First-principles data

We ran PBE+D3(BJ) on tetragonal ordered AlP₀.₅Sb₀.₅ (space group P4̄m2, tetragonal) (uniaxial [100] strain of +2%) and found that its average volume per atom is 24.5 Å³ per atom.

As measured, unstrained InP (F-43m) has a volume of 25.41 Å³/atom (diffraction). We ran GFN1-xTB (tight binding) on InP (uniaxial [001] strain of -3%) and found that its average volume per atom is 26.5 Å³ per atom.

In experiments on CdTe (F-43m), the volume is 34.01 Å³/atom (diffraction). We ran r²SCAN on wurtzite CdTe (space group P6₃mc, hexagonal) and found that its average volume per atom is 35.0 Å³ per atom.

In the lab, AlSb (F-43m) shows a volume of 28.86 Å³/atom (diffraction). We ran GGA-PBEsol on AlSb and found that its average volume per atom is 29.3 Å³ per atom.

Experiment gives Zr (P63/mmc) a volume of 23.28 Å³/atom (diffraction). When alpha-Zr (space group P6₃/mmc, hexagonal) is calculated with EAM (force field), the average volume per atom is 23.2 Å³ per atom.

Experiment gives KYS2 (R-3m) a volume of 25.54 Å³/atom (293 K, diffraction). We ran rVV10 on rhombohedral KYS₂ (space group R3̄m, rhombohedral) and found that its average volume per atom is 25.9 Å³ per atom.

Experimentally, Cs2PbCl6 (Fm-3m) has a volume of 31.39 Å³/atom (diffraction). We ran r²SCAN on vacancy-ordered double perovskite Cs2PbCl6 (space group Fm-3m) and found that its average volume per atom is 32.6 Å³ per atom.

Experimentally, BP (F-43m) at ambient pressure has a volume of 11.68 Å³/atom (diffraction). We ran vdW-DF-cx on wurtzite BP (space group P63mc) (at 6 GPa) and found that its average volume per atom is 11.5 Å³ per atom.